Crystal, Symmetry, Method, Result, expt.
SnZn2SiAs4, "I-4, no. 82", r²SCAN, temperature coefficient of the band gap at 300 K -0.37 meV/K; zero-point renormalization of the band gap -61 meV; Eg(300 K) − Eg(static lattice) -135 meV; change in band gap from 0 to 300 K -74 meV; isotropic average of the electronic dielectric tensor 12.10, -
wurtzite CdSe, "P6_3mc, no. 186", r²SCAN, temperature coefficient of the band gap at 300 K -0.40 meV/K; zero-point renormalization of the band gap -58 meV; Eg(300 K) − Eg(static lattice) -153 meV; change in band gap from 0 to 300 K -95 meV; isotropic average of the electronic dielectric tensor 6.40, "electronic permittivity 5.8 (from reflectivity near 600 cm-1, infrared reflection)"
copper beryllium gallium selenide CuBeGaSe3, "Cm, no. 8", r²SCAN, temperature coefficient of the band gap at 300 K -0.39 meV/K; zero-point renormalization of the band gap -91 meV; Eg(300 K) − Eg(static lattice) -163 meV; change in band gap from 0 to 300 K -72 meV; isotropic average of the electronic dielectric tensor 7.70, -
HgMgSi2P4, "I-4, no. 82", r²SCAN, implicit (volume expansion) part of the temperature derivative of the energy gap at 300 K -0.11 meV/K; thermal-expansion term of the zero-point band-gap renormalisation -14 meV; thermal expansion contribution to the band gap renormalization at 300 K (including zero-point expansion) -36 meV, -
wollastonite (CaSiO3), "P-1, no. 2", r²SCAN, temperature coefficient of the band gap at 300 K -1.04 meV/K; zero-point renormalization of the band gap -751 meV; Eg(300 K) − Eg(static lattice) -920 meV; change in band gap from 0 to 300 K -169 meV; isotropic average of the electronic dielectric tensor 2.70, -
lithium tungsten nitride Li6WN4, "P4_2/nmc, no. 137", r²SCAN, implicit (volume expansion) part of the temperature derivative of the energy gap at 300 K -0.14 meV/K; thermal-expansion term of the zero-point band-gap renormalisation -50 meV; thermal expansion contribution to the band gap renormalization at 300 K (including zero-point expansion) -71 meV, -
zinc-blende BP, F-43m, r²SCAN, temperature coefficient of the band gap at 300 K -0.12 meV/K; zero-point renormalization of the band gap -97 meV; Eg(300 K) − Eg(static lattice) -114 meV; change in band gap from 0 to 300 K -17 meV; isotropic average of the electronic dielectric tensor 8.70, electronic permittivity 8.2 (zinc-blende)
chalcopyrite GaAlAs2, I-42d, r²SCAN, "fixed-lattice el-ph contribution to dE_g/dT at 300 K -0.39 meV/K; band gap ZPR at fixed lattice parameters -65 meV; phonon-induced band gap shift at 300 K (fixed lattice, including zero-point motion) -146 meV", -
silver zinc aluminum telluride AgZn2AlTe4, "I-42m, no. 121", r²SCAN, temperature coefficient of the band gap at 300 K -0.36 meV/K; zero-point renormalization of the band gap -54 meV; Eg(300 K) − Eg(static lattice) -131 meV; change in band gap from 0 to 300 K -77 meV; isotropic average of the electronic dielectric tensor 7.80, -
CoSbS, Pbca, r²SCAN, implicit (volume expansion) part of the temperature derivative of the energy gap at 300 K 0.02 meV/K; thermal-expansion term of the zero-point band-gap renormalisation 4 meV; thermal expansion contribution to the band gap renormalization at 300 K (including zero-point expansion) 8 meV, -
magnesium cadmium tin arsenide MgCdSn2As4, "I-4, no. 82", r²SCAN, implicit (volume expansion) part of the temperature derivative of the energy gap at 300 K -0.08 meV/K; thermal-expansion term of the zero-point band-gap renormalisation -18 meV; thermal expansion contribution to the band gap renormalization at 300 K (including zero-point expansion) -30 meV, -
wurtz-kesterite ZnCu2SiS4, -, r²SCAN, implicit (volume expansion) part of the temperature derivative of the energy gap at 300 K -0.16 meV/K; thermal-expansion term of the zero-point band-gap renormalisation -39 meV; thermal expansion contribution to the band gap renormalization at 300 K (including zero-point expansion) -66 meV, -
iron aluminum silicide Fe3Al2Si3, "P-1, no. 2", r²SCAN, temperature coefficient of the band gap at 300 K -0.27 meV/K; zero-point renormalization of the band gap -79 meV; Eg(300 K) − Eg(static lattice) -125 meV; change in band gap from 0 to 300 K -46 meV; isotropic average of the electronic dielectric tensor 23.80, -
Hf2ON2, "I4/mmm, no. 139", r²SCAN, implicit (volume expansion) part of the temperature derivative of the energy gap at 300 K -0.10 meV/K; thermal-expansion term of the zero-point band-gap renormalisation -15 meV; thermal expansion contribution to the band gap renormalization at 300 K (including zero-point expansion) -35 meV, -
lutetium hafnium oxide Lu4Hf3O12, "P-1, no. 2", r²SCAN, "fixed-lattice el-ph contribution to dE_g/dT at 300 K -0.95 meV/K; band gap ZPR at fixed lattice parameters -641 meV; phonon-induced band gap shift at 300 K (fixed lattice, including zero-point motion) -810 meV", -
strontium yttrium iridium oxide Sr3YIrO6, "R-3c, no. 167", r²SCAN, temperature coefficient of the band gap at 300 K -1.03 meV/K; zero-point renormalization of the band gap -559 meV; Eg(300 K) − Eg(static lattice) -716 meV; change in band gap from 0 to 300 K -157 meV; isotropic average of the electronic dielectric tensor 4.50, -
Sn2P2S6, "Pc, no. 7", r²SCAN, "fixed-lattice el-ph contribution to dE_g/dT at 300 K -0.88 meV/K; band gap ZPR at fixed lattice parameters -165 meV; phonon-induced band gap shift at 300 K (fixed lattice, including zero-point motion) -363 meV", -
ordered Sn0.75Ge0.25Te, "R3m, no. 160", r²SCAN, "fixed-lattice el-ph contribution to dE_g/dT at 300 K -0.01 meV/K; band gap ZPR at fixed lattice parameters -9 meV; phonon-induced band gap shift at 300 K (fixed lattice, including zero-point motion) -11 meV", -
chalcopyrite GaSb0.5As0.5, -, r²SCAN, implicit (volume expansion) part of the temperature derivative of the energy gap at 300 K -0.18 meV/K; thermal-expansion term of the zero-point band-gap renormalisation -32 meV; thermal expansion contribution to the band gap renormalization at 300 K (including zero-point expansion) -64 meV, -
silver zinc tin telluride Ag2ZnSnTe4, "I-4, no. 82", r²SCAN, "fixed-lattice el-ph contribution to dE_g/dT at 300 K -0.08 meV/K; band gap ZPR at fixed lattice parameters -16 meV; phonon-induced band gap shift at 300 K (fixed lattice, including zero-point motion) -31 meV", -
Sr6GaN5, P63/mcm, r²SCAN, temperature coefficient of the band gap at 300 K -0.32 meV/K; zero-point renormalization of the band gap -175 meV; Eg(300 K) − Eg(static lattice) -226 meV; change in band gap from 0 to 300 K -51 meV; isotropic average of the electronic dielectric tensor 5.40, -
stannite Cu2ZnGeS4, I-42m, r²SCAN, temperature coefficient of the band gap at 300 K -0.28 meV/K; zero-point renormalization of the band gap -89 meV; Eg(300 K) − Eg(static lattice) -133 meV; change in band gap from 0 to 300 K -44 meV; isotropic average of the electronic dielectric tensor 8.10, "Cu2ZnGeS4 (phase not stated): electronic permittivity 6.3 (Sellmeier extrapolation to infinite wavelength, spectroscopic ellipsometry)"
tetragonal GeO2, -, r²SCAN, temperature coefficient of the band gap at 300 K -0.51 meV/K; zero-point renormalization of the band gap -478 meV; Eg(300 K) − Eg(static lattice) -546 meV; change in band gap from 0 to 300 K -68 meV; isotropic average of the electronic dielectric tensor 4.00, electronic permittivity 4.4 (along c)
InCu2BS4, "I-4, no. 82", r²SCAN, "fixed-lattice el-ph contribution to dE_g/dT at 300 K -0.32 meV/K; band gap ZPR at fixed lattice parameters -88 meV; phonon-induced band gap shift at 300 K (fixed lattice, including zero-point motion) -149 meV", -